{"formula": "triclinic PdS2", "sg": "P-1", "experimental value": "PdS2 (Pbca): band gap 0.7 eV", "xc": "hybrid DFT (HSE06)", "theoretical band gap [eV]": 1.67}
{"formula": "monoclinic Tb4As2Se3", "sg": "Cm", "xc": "r²SCANh", "remark": "4f levels left out", "theoretical band gap [eV]": 0.85}
{"formula": "rhombohedral Ba2MnTiO6", "sg": "R3m", "xc": "hybrid DFT (HSE06)", "theoretical band gap [eV]": 3.64}
{"formula": "GdLuO3", "sg": "R-3", "xc": "hybrid DFT (HSE06)", "theoretical band gap [eV]": 5.69}
{"formula": "tetragonal Ba2O(O2)", "sg": "P4/nmm", "xc": "DFT (r2SCAN)", "theoretical band gap [eV]": 1.88}
{"formula": "hexagonal Ir9Zn5GaSi3", "sg": "P-6m2", "xc": "DFT (r2SCAN)", "theoretical band gap [eV]": 0.00}
{"formula": "tetragonal CsIn4As3S2", "sg": "P-4m2", "xc": "G0W0 with spin-orbit coupling", "theoretical band gap [eV]": 1.13}
{"formula": "monoclinic BaSc31S32", "sg": "Pm", "xc": "DFT (r2SCAN)", "theoretical band gap [eV]": 0.00}